Simulation summary

When the (11-20) surface of rhombohedral Cd5S3Se2 [#160] (film 4.3 angstroms in thickness) is calculated with DFT (PBE), the surface energy per unit area is 0.24 J m⁻². We ran DFT (PBEsol) on hexagonal caesium magnesium bromide [#194] and found that its calculated bandgap energy is 4.09 eV. We ran DFT (PBE) on Cu2GaAlO4 [C2/m] and found that its formation energy from the elements is -1.69 eV per atom. When a substitutional silicon impurity at the arsenic site in paradamite (HZn2AsO5) (sublattice concentration 1/4) is calculated with HSE06+D3(BJ), the calculated largest energy gap near the Fermi level is 3.934 eV, the calculated energy of the lowest unoccupied state relative to the highest occupied state is 0.548 eV and the maximum local spin moment is 0.344 μ_B. We ran DFT (PBE) on a neutral Ba vacancy (next to 8 Ba) in Ba3Sr [Fm-3m] (32-atom cell, Ba-rich) (remark: doubtful: it includes the strain energy of another functional's geometry) and found that its ΔE_f is 1.79 eV. When the (001) surface of TaW2 [Fmmm] (6.7 Å film) is calculated with r2SCAN meta-GGA (remark: doubtful: it includes the strain energy of another functional's geometry), the surface energy per unit area is 3.61 J m⁻². When triclinic cadmium magnesium zinc oxide CdMg3Zn2O6 [#1] is calculated with DFT-LDA (remark: doubtful: it includes the strain energy of another functional's geometry), the formation energy from the elements is -2.21 eV per atom. When rhombohedral Cu2SeBr [#160] is calculated with PBE+D3, the density of states within about 0.4 eV of the Fermi energy is 0.544 states/eV per atom. We ran PBE+D3 on the (11-20) surface of CuPt-ordered InGaSb2 (film 4.5 angstroms in thickness) (remark: doubtful: it includes the strain energy of another functional's geometry) and found that its surface energy per unit area is 0.44 J m⁻². When a freestanding sheet of 3R-niobium(IV) sulfide (3 monolayers) is calculated with r²SCAN+rVV10, the density of states within about 0.2 eV of the Fermi energy is 0.823 states/eV per atom. We ran DFT (PBE) on the (010) surface of monoclinic Nb2CN [#12] (film 4.7 angstroms in thickness) and found that its density of states within about 0.2 eV of the Fermi energy is 0.597 states/eV per atom. We ran DFT-LDA on monoclinic AgP2BiSe6 [#4] and found that its mean atomic volume is 26.0 A^3/atom. Experiment gives AgP2BiSe6 (R-3) a volume of 25.30 Å³/atom (293 K, diffraction). When the (10-10) surface of alpha-nickel sulphide [#194] (film 11.8 angstroms in thickness) is calculated with DFT-LDA, the calculated bandgap energy is 0.00 eV. In the lab, bulk NiS (hexagonal NiAs-type, low-temperature phase, P63/mmc) shows a band gap of 0.15 eV (single crystal, optical reflectivity). We ran HSE06 hybrid DFT on a neutral aluminum monovacancy (site 4 of 4) in monoclinic Al4As3Sb [#8] (32-atom supercell, +1.2% in-plane biaxial strain, (10-10)-oriented in the ordered crystal's frame) (remark: doubtful) and found that its calculated largest energy gap near the Fermi level is 0.901 eV, its total spin magnetic moment of the cell is 0.500 μ_B and its maximum local spin moment is 0.141 μ_B. When rock-salt niobium(IV) carbide [#225] is calculated with DFT (PBE), the density of states within about 0.2 eV of the Fermi energy is 0.373 states/eV per atom and the mean Fermi speed is 8.007 10⁵ m/s. We ran PBE+D3(BJ) on a substitutional gallium impurity at the tungsten site in hexagonal tungsten(IV) sulfide [#194] (12.5% Ga doping) (remark: doubtful) and found that its total spin magnetic moment of the cell is 0.094 μ_B and its maximum local spin moment is 0.017 μ_B. When neutral fluorine at an interstitial site in trigonal indium aluminum arsenide InAl5As6 [#164] (simulation box of 36 atoms) is calculated with LAK, the density of states within about 0.4 eV of the Fermi energy is 0.168 states/eV per atom. We ran LDA (VWN) on rhombohedral Sb [R-3m] (remark: doubtful) and found that its density of states within about 0.2 eV of the Fermi energy is 0.068 states/eV per atom. When a freestanding sheet of orthorhombic SnGeSe2 [#26] (1 ML) is calculated with HSE06@PBE (remark: doubtful), the electron affinity is 3.46 eV. We ran PET-OMAD-S (machine-learned potential) on monoclinic intermetallic PtCu6 [#12] (remark: without LO-TO splitting) and found that its maximum zone-center phonon frequency (no LO-TO splitting) is 242 cm-1. When monoclinic barium hafnium titanium oxide Ba3HfTi2O9 [#8] is calculated with DFT (PBEsol), the lattice parameter along the a axis is 9.906 Å, the length of lattice vector b is 5.711 Å and the unit cell dimension c is 7.003 Å. We ran DFT (PBE) on a substitutional cobalt impurity at the silicon site (site 3 of 5) in trigonal tin silicide SnSi5 [#156] (sublattice concentration 1/20) (remark: doubtful) and found that its total spin magnetic moment of the cell is 0.015 μ_B and its maximum local spin moment is 0.002 μ_B. When rhombohedral yttrium scandium chloride YScCl6 [#146] is calculated with PBE+D3(BJ), the formation energy from the elements is -2.36 eV per atom. We ran SevenNet-0 (machine-learned potential) on monoclinic intermetallic Co3Al8 [#12] and found that its Hill shear modulus is 28.35 GPa, its Young's modulus E in the Hill approximation is 79.06 GPa, its isotropic Poisson ratio (VRH) is 0.395, its aggregate compressional wave velocity V_P is 6.059 km/s, its shear sound speed (polycrystalline) is 2.529 km/s and its Debye temperature derived from elastic moduli is 358.8 K.